{"formula": "Ge2HfSi2Zr", "sg": "C2, monoclinic", "case": "-1.5% strain applied along the [001] axis", "xc": "PBEsol", "a [angstrom]": 5.104, "b-axis lattice constant [angstrom]": 8.723, "lattice parameter c [angstrom]": 5.096, "density [g/cm^3]": 7.881, "average nearest-neighbour interatomic distance [angstrom]": 2.652, "minimum first-shell coordination distance d_min of Si [angstrom]": 2.644}
{"formula": "AlGa5P6", "sg": "P3m1, trigonal", "case": "(0001) plane strained biaxially by +1%, remaining dimensions unchanged", "xc": "GFN1-xTB (tight binding)", "ΔE vs. the undeformed cell [meV/atom]": 2.336, "average in-plane stress (σxx + σyy)/2 (tensile > 0) [GPa]": 1.631}
{"formula": "sudburyite (palladium antimonide)", "xc": "LDA (VWN)", "N(E) within ~0.2 eV of EF [states/eV per atom]": 0.475, "⟨vF⟩ [10⁵ m/s]": 7.593}
{"formula": "ferroelectric orthorhombic hafnium oxide", "experimental value": "HfO2 (PbCl2 type, Pnma): bulk modulus = 340 GPa", "xc": "MACE-MPA-0 (machine-learned potential)", "K0 [GPa]": 208}
{"formula": "ordered AlAs0.5Sb0.5", "sg": "Pmn2_1, orthorhombic", "xc": "LDA", "lowest q = 0 optical phonon frequency ν_opt (minus sign if imaginary) [cm⁻¹]": 62.24}
{"formula": "MoNbS3", "sg": "P2_1/m, monoclinic", "xc": "r2SCAN", "cell volume per atom [Å³ per atom]": 17.3}
{"formula": "molybdenum tetraboride (MoB4)", "sg": "Pnnm, orthorhombic", "case": "constrained to the CrB4 lattice", "xc": "rev-vdW-DF2", "calculated energy band gap [eV]": 0.00}
{"formula": "DyN2Y", "sg": "P4/mmm, tetragonal", "xc": "PBEsol", "N(E) within ~0.2 eV of EF [states/eV per atom]": 1.350, "⟨vF⟩ [10⁵ m/s]": 0.723, "spin polarization around the Fermi energy [%]": -96.53, "largest on-site spin moment [Bohr magnetons]": 4.863}
{"formula": "lithium zinc nitride (LiZnN)", "sg": "P-43m, cubic", "experimental value": "LiZnN (F-43m): formation enthalpy = -0.475 eV/atom (powder, high-temperature oxide melt drop solution calorimetry)", "xc": "revPBE+D3(BJ)", "E_form [eV atom⁻¹]": -0.30}
{"formula": "Mo4S7Se", "sg": "P3m1", "case": "at 3 GPa", "xc": "HSE06@PBE", "calculated energy band gap [eV]": 0.90}
{"formula": "ordered Cd0.5Zn0.5O", "sg": "Cm, monoclinic", "xc": "PBEsol", "remark": "doubtful: the gap is so narrow that the bands may be crossed or inverted", "calculated energy band gap [eV]": 0.09}
{"formula": "TaSi4C5", "sg": "R3m", "xc": "PET-OMat-S (machine-learned potential)", "K0 [GPa]": 201}
{"formula": "Cl3CuNa2", "sg": "P-3m1, trigonal", "case": "at 3 GPa", "xc": "PBE", "calculated energy band gap [eV]": 2.04}
{"formula": "CrN2Nb", "sg": "P3m1, trigonal", "xc": "PBEsol", "cell volume per atom [Å³ per atom]": 11.4}
{"formula": "ordered Sc0.75Ga0.25N", "sg": "C2/m, monoclinic", "xc": "HSE03", "calculated energy band gap [eV]": 1.44}
{"formula": "CsNi3Sn3", "sg": "Pmmn, orthorhombic", "xc": "PBE", "largest on-site spin moment [Bohr magnetons]": 0.000}
{"formula": "Ni3PdSi4", "sg": "Pm, monoclinic", "xc": "PBEsol", "N(E) within ~0.2 eV of EF [states/eV per atom]": 0.279}
{"formula": "Na2MnGeS4", "sg": "I-42m", "case": "-3.6% biaxial strain in the (110) plane", "xc": "PBEsol", "net spin moment [μ_B/atom]": 0.00}
{"formula": "Pd5CoSi2Ge", "sg": "Amm2", "case": "-2% uniaxial strain along [100]", "xc": "PBEsol", "N(E) within ~0.2 eV of EF [states/eV per atom]": 0.455, "ΔE vs. the undeformed cell [meV/atom]": 1.164, "longitudinal stress in uniaxial tension (+) or compression (−) [GPa]": -1.161}
{"formula": "WMoRu5Ir", "sg": "Amm2", "case": "+1.2% shear strain between [100] and [001]", "xc": "LDA", "N(E) within ~0.2 eV of EF [states/eV per atom]": 0.861, "ΔE vs. the undeformed cell [meV/atom]": 1.268, "tangential stress [GPa]": 2.431}
{"formula": "Mg3S2Se", "sg": "I-4m2, tetragonal", "xc": "MACE-MPA-0 (machine-learned potential)", "remark": "without LO-TO splitting", "ω_max(Γ) [cm⁻¹]": 335}
{"formula": "AsIn4N3", "sg": "Pmm2, orthorhombic", "case": "at 5 GPa", "xc": "PBEsol", "cell volume per atom [Å³ per atom]": 17.3}
{"formula": "CdO", "sg": "Fm-3m", "experimental value": "density = 8.238 g/cm³ (monteponite, calculated from X-ray cell), a = 4.695 Å (NaCl type, slightly oxygen-deficient, about CdO0.995)", "xc": "PBE+D3(BJ)", "density [g/cm^3]": 7.997, "average nearest-neighbour interatomic distance [angstrom]": 2.371, "a [angstrom]": 4.742, "average distance from the Cd site to its 2 nearest neighbors [angstrom]": 2.371}
{"formula": "Al2InN5Sc2", "sg": "C2/m, monoclinic", "xc": "HSE06", "calculated energy band gap [eV]": 2.68}
{"formula": "Ge4N8SiSn", "sg": "Pm, monoclinic", "case": "-2.4% strain applied along the [100] axis", "xc": "PBE+D3(BJ)", "me* [m_e]": 0.27}
{"formula": "In4P2AsSb", "sg": "P-4m2", "case": "at 2 GPa", "xc": "MACE-MPA-0 (machine-learned potential)", "remark": "without LO-TO splitting", "ω_max(Γ) [cm⁻¹]": 310}
{"formula": "WNi", "sg": "P4/mmm", "case": "-0.8% biaxial strain in the (001) plane", "xc": "LDA", "cell volume per atom [Å³ per atom]": 12.6}
{"formula": "ordered Ta0.5Nb0.5C", "sg": "P-6m2, hexagonal", "case": "constrained to the TaNbN2 lattice", "xc": "PET-OMAD-S (machine-learned potential)", "lowest q = 0 optical phonon frequency ν_opt (minus sign if imaginary) [cm⁻¹]": 146.6}
{"formula": "NiFe", "sg": "R-3m", "case": "+0.5% uniaxial strain along [0001]", "experimental value": "unstrained NiFe (P4/mmm): volume = 11.49 Å³/atom (diffraction)", "xc": "PBEsol", "cell volume per atom [Å³ per atom]": 10.8}
{"formula": "AlGa2InO6", "sg": "Cm, monoclinic", "case": "+2% strain applied along the [010] axis", "xc": "LDA", "remark": "doubtful: it includes the strain energy of another functional's geometry", "ΔE vs. the undeformed cell [meV/atom]": 4.931}
{"formula": "rock-salt PbTe", "sg": "Fm-3m", "experimental value": "longitudinal speed of sound = 2900 m/s (NaCl type), transverse speed of sound = 1610 m/s (rock-salt, ultrasonic), Debye temperature = 125 K (cubic, single crystal)", "xc": "r2SCAN", "longitudinal acoustic velocity (polycrystalline average) [km s⁻¹]": 3.117, "transverse wave speed cT in a polycrystalline solid [km s⁻¹]": 1.821, "elastic-constant Debye temperature TD [K]": 184.3}
{"formula": "In3Lu", "sg": "Pm-3m, cubic", "experimental value": "band gap = 0 eV (AuCu3 type, a metal, no gap)", "xc": "LDA", "calculated energy band gap [eV]": 0.00}